Calculated properties

Task: estimate the HSE06+D3(BJ) result for BiScSb2S6 (R3m).
Answer: computed VBM–CBM gap 1.1 eV

Q: What does PET-OMat-S (machine-learned potential) give for SiGe7 (I-42m)?
A: The formation energy from the elements is 0.0 eV per atom.

Q: What does DFT-PBEsol give for La3GaO (Pm-3m)?
A: The V/N is 24 Å³ per atom.

Task: estimate the DFT (r2SCAN) result for HgCd5S2Te4 (P3m1).
Answer: hole conductivity effective mass (directional harmonic mean) 0.190 m_e

Task: estimate the PET-MAD-S 1.6 (machine-learned potential) result for GaAl3P2Sb2 (R3m) (under +2.4% shear between [11-20] and [1-100]) (remark: without LO-TO splitting).
Answer: top zone-centre optical mode 433 cm⁻¹

Q: What does TASK give for Ga2SbBi (I-42d) (same cell size and shape as In2SbBi)?
A: The average DOS within approximately ±0.2 eV of the Fermi level is 0.028 states/eV per atom.

Q: What does DFT (LDA) give for Ti3Sn2S5Se5 (P3m1) (same cell size and shape as Hf3Sn2S5Se5)?
A: The computed VBM–CBM gap is 0.0 eV.

Q: What does hybrid DFT (HSE06) give for silicon carbide (P3m1) (biaxially strained by +3% in the (11-20) plane) (remark: without LO-TO splitting)?
A: The top zone-centre optical mode is 895 cm⁻¹.
Experimentally, unstrained SiC (3C (zinc blende), F-43m) has a highest zone-centre phonon of 797.5 cm⁻¹ (292 K, FTIR reflectance).